Calculated properties

[DFT-PBE] Co4 Fe9 Mn3 in Pmmm, uniaxial ε_[001] = +1.5%, ε⊥ = 0: near-Fermi-level density of states (DOS, window half-width ≈ 0.4 eV) = 0.971 states/eV per atom, spin polarisation in the vicinity of the Fermi level = 15.35 %, maximum atom-resolved spin moment = 2.465 Bohr magnetons, ΔE vs. the undeformed cell = 2.050 meV per atom, axial stress under uniaxial loading (tensile positive) = 3.893 GPa
[DFT-PBE] Hf1 S4 Zr1 in P-4m2 (remark: without LO-TO splitting): maximum zone-center phonon frequency (no LO-TO splitting) = 372 1/cm
[LAK] K3W2OBr10 in I4/mmm (remark: doubtful: it includes the strain energy of another functional's geometry): enthalpy of formation = -1.37 eV/atom
[EAM (force field)] Fe2PtNi2 in R-3m: volume per atom = 11.7 Å3/atom
[SevenNet-l3i5 (machine-learned potential)] In1 Li2 O4 Y1 in I-4m2: enthalpy of formation = -2.29 eV/atom
[LAK] S1 Sb2 Te2, two-dimensional (2D) nanosheet, ε_biax = +2.25% in plane (remark: doubtful: the k-points may have missed a band edge, or a crossing of bands): E_vac − E_CBM = 5.28 eV
[GW (G₀W₀@PBE)] Mg1 O2 Zn1 in R-3m: calculated smallest direct gap = 4.937 eV [measured: Mg1 O2 Zn1 (alloy, P63mc): band gap = 4.5 eV (film)]
[DFT-PBEsol] C14 ScMn2 in P63/mmc: volume per atom = 13.3 Å3/atom
[optB88-vdW] NaCl-type zirconium monophosphide: volume per atom = 18.7 Å3/atom [measured: volume = 18.30 Å³/atom (diffraction)]
[DFT-PBEsol] Ge1 Hf2 N4 in P21/m: ρ_calc = 7.960 g/cc, average distance from each atom to its closest neighbor = 1.941 Å, unit cell dimension a = 7.910 Å, unit cell dimension b = 3.348 Å, c-axis lattice parameter = 8.595 Å, cell angle beta (conventional cell) = 117.1 °
[DFT-PBE] Ba4 Fe1 Ni1 O8 in Pc, (001) biaxial strain, ε = +0.75%: near-Fermi-level density of states (DOS, window half-width ≈ 0.4 eV) = 0.348 states/eV per atom, spin polarisation in the vicinity of the Fermi level = 39.63 %, maximum atom-resolved spin moment = 2.530 Bohr magnetons, ΔE vs. the undeformed cell = 0.104 meV per atom, half-trace of the in-plane stress tensor (compression negative) = 0.473 GPa
[PET-OMat-S (machine-learned potential)] tetragonal platinum(II) sulfide: elastic stiffness constant C44 = 31.86 GPa, νH = 0.363, longitudinal wave velocity of the polycrystalline aggregate = 3.985 km s⁻¹, speed of sound (shear waves, polycrystal) = 1.849 km s⁻¹, Debye temperature from elastic constants = 232.2 K
[MACE-MPA-0 (machine-learned potential)] Cd6 S5 Se1 in Cm, (001) biaxial strain, ε = +2%: ΔE vs. the undeformed cell = 3.702 meV per atom, half-trace of the in-plane stress tensor (compression negative) = 1.092 GPa
[DFT (LDA)] BaSnZr2O6 in P4/mmm, at 4 GPa: calculated smallest direct gap = 3.124 eV
[DFT-r2SCAN] indium monotelluride (InTe) in I4/mcm (remark: without LO-TO splitting): maximum zone-center phonon frequency (no LO-TO splitting) = 187 1/cm
[PET-OMAD-S (machine-learned potential)] cesium auride (CsAu) in Pm-3m, constrained to the RbAu lattice (remark: without LO-TO splitting): maximum zone-center phonon frequency (no LO-TO splitting) = 72 1/cm
[r2SCAN+rVV10] Cd2 Se1 Te1 in P3m1: bulk modulus B = 47 GPa
[DFT-PBEsol] Al2 O8 Sn1 Zn3 in Cm: calculated band gap = 1.69 eV
[DFT (LDA)] MoFe2B4 in Immm, +0.75% biaxial strain in the (100) plane: near-Fermi-level density of states (DOS, window half-width ≈ 0.2 eV) = 0.556 states/eV per atom, spin polarisation in the vicinity of the Fermi level = -60.34 %, maximum atom-resolved spin moment = 0.713 Bohr magnetons
[DFT-PBEsol] Ge9 Si7 in Pm, (100) biaxial strain, ε = -2.4%: calculated band gap = 0.00 eV
[DFT-PBEsol] AgCrS2 in R3m, no spin: unit cell dimension a = 3.059 Å, c-axis lattice parameter = 22.75 Å, ρ_calc = 6.053 g/cc, average distance from each atom to its closest neighbor = 2.326 Å [measured: AgCrS2 (rhombohedral, R3m): a = 3.496, c = 20.53 Å]
[PET-OMat-S (machine-learned potential)] N1 Si1 Ti1 Zr1 in R3m (remark: without LO-TO splitting): maximum zone-center phonon frequency (no LO-TO splitting) = 524 1/cm
[DFT (LDA)] Fe2 Mn2 N1 in Cmmm, under uniaxial strain of -0.75% in the [001] direction: calculated band gap = 0.00 eV
[DFT (LDA)] Ta3NbC4 in P2/c (remark: doubtful: it includes the strain energy of another functional's geometry): ΔE relative to the I4/mmm configuration = -0.644 meV per atom